Calculated properties

## monoclinic Fe-Co compound Fe$_2$Co$_5$ (C2/m), (100) face, 12.2-Å-thick slab
PBEsol results
calculated E$_g$: 0.00 eV

## BN (Fm-3m)
PBE results
volume: 5.4 Å3/atom
experimental value: BN (F-43m): volume = 5.91 Å³/atom (diffraction)

## monoclinic NbSnS$_4$ (niobium tin sulfide) (C2/m), isolated sheet, number of layers: 2
LDA results
N(E) within ~0.2 eV of E$_F$: 0.433 states/eV per atom

## rock-salt PbSe, neutral missing Se atom ($\mathrm{v_{Se}}$), 32-atom simulation cell, Se-rich chemical potentials
PBE results
formation energy E$_f$: 2.17 eV